Calculated properties

r²SCAN+rVV10 predicts that BiCaTlCl6 (space group P-31c, #163) has a theoretical minimum vertical band gap in the presence of SOC of 2.75 eV.
r2SCAN predicts that TlGeSbO6 (space group P-31c, #163) has a theoretical minimum vertical band gap in the presence of SOC of 1.38 eV.
r²SCAN+rVV10 predicts that TlSe-type InTlS2 (space group I4/mcm, #140) has a theoretical minimum vertical band gap in the presence of SOC of 0.91 eV. In the lab, InTlS2 (monoclinic layered, C2/c) shows a smallest direct gap of 2.28 eV (300 K, optical measurements).
r²SCAN+rVV10 gives SiTe2 (space group P2_1/c, #14) a theoretical minimum vertical band gap in the presence of SOC of 0.89 eV.
r²SCAN+rVV10 predicts that KSb (space group P2_12_12_1, #19) has a theoretical minimum vertical band gap in the presence of SOC of 0.87 eV. In the lab, KSb (P21/c) shows a band gap of 0.9 eV.
r²SCAN+rVV10 predicts that YSb3S6 (space group P21/m) has a theoretical minimum vertical band gap in the presence of SOC of 1.04 eV.
r²SCAN+rVV10 gives MgLaCsI6 (space group P312, #149) a theoretical minimum vertical band gap in the presence of SOC of 3.30 eV.
r2SCAN gives BiPb2SbO8 (space group Cmmm, #65) a theoretical minimum vertical band gap in the presence of SOC of 0.84 eV.
r²SCAN+rVV10 predicts that BaCa2Sb2 (space group P-3m1) has a theoretical minimum vertical band gap in the presence of SOC of 1.75 eV.
r²SCAN+rVV10 predicts that ordered AgInTe0.5S1.5 (space group C2, #5) has a theoretical minimum vertical band gap in the presence of SOC of 0.70 eV.
r2SCAN gives Sc3TlK2F12 (space group R-3m, #166) a theoretical minimum vertical band gap in the presence of SOC of 5.50 eV.
r²SCAN+rVV10 predicts that SnKRbS3 (space group P-1, #2) has a theoretical minimum vertical band gap in the presence of SOC of 2.77 eV.
r2SCAN gives NpCa4N5 (space group I4/m, #87) a theoretical minimum vertical band gap in the presence of SOC of 0.96 eV.
r2SCAN predicts that W3Al2O12 (space group Pbcn, #60) has a theoretical minimum vertical band gap in the presence of SOC of 5.02 eV.
r²SCAN+rVV10 predicts that KSbSe2 (space group P-1, #2) has a theoretical minimum vertical band gap in the presence of SOC of 1.68 eV.
r2SCAN predicts that Li2BaSnS4 (space group I-42m) has a theoretical minimum vertical band gap in the presence of SOC of 2.93 eV. Measurements on Li2BaSnS4 (I-42m) find a band gap of 3.07 eV (tetragonal).
r2SCAN gives SnCdCaF6 (space group P312, #149) a theoretical minimum vertical band gap in the presence of SOC of 3.64 eV.
r²SCAN+rVV10 gives NaRbTeCl6 (space group P312, #149) a theoretical minimum vertical band gap in the presence of SOC of 3.01 eV.
r2SCAN gives Cs4UO10P2 (space group P4_2/nmc, #137) a theoretical minimum vertical band gap in the presence of SOC of 1.87 eV.
r2SCAN gives K2UHfN4 (space group P2/m) a theoretical minimum vertical band gap in the presence of SOC of 1.14 eV.
r2SCAN gives Np3Tl2RbO12 (space group R-3m, #166) a theoretical minimum vertical band gap in the presence of SOC of 0.57 eV.
r²SCAN+rVV10 gives Tl3Li2NaBr6 (space group C2/m, #12) a theoretical minimum vertical band gap in the presence of SOC of 2.71 eV.
r²SCAN+rVV10 predicts that K2MgHf2Se6 (space group C2/m) has a theoretical minimum vertical band gap in the presence of SOC of 2.03 eV.
r²SCAN+rVV10 predicts that TlKGeSe3 (space group C2/m, #12) has a theoretical minimum vertical band gap in the presence of SOC of 1.71 eV.
r2SCAN gives K2TlAcO4 (space group P2/m) a theoretical minimum vertical band gap in the presence of SOC of 1.33 eV.
r²SCAN+rVV10 gives ScAcTl2Te4 (space group P2/m, #10) a theoretical minimum vertical band gap in the presence of SOC of 0.60 eV.
r2SCAN predicts that Li5SbSe4 (space group Immm, #71) has a theoretical minimum vertical band gap in the presence of SOC of 1.56 eV.
r²SCAN+rVV10 predicts that K2ZnSn2Se6 (space group P4/ncc) has a theoretical minimum vertical band gap in the presence of SOC of 1.83 eV.
r²SCAN+rVV10 predicts that K2TlBiI6 (space group R3) has a theoretical minimum vertical band gap in the presence of SOC of 1.09 eV.
r2SCAN gives Sr6Au(CN2)2N3 (space group P21212) a theoretical minimum vertical band gap in the presence of SOC of 1.23 eV.
r2SCAN predicts that PbPtP2O8 (space group C2/m, #12) has a theoretical minimum vertical band gap in the presence of SOC of 2.19 eV.
r²SCAN+rVV10 gives C11H20AuClN4O (space group P-1, #2) a theoretical minimum vertical band gap in the presence of SOC of 3.20 eV.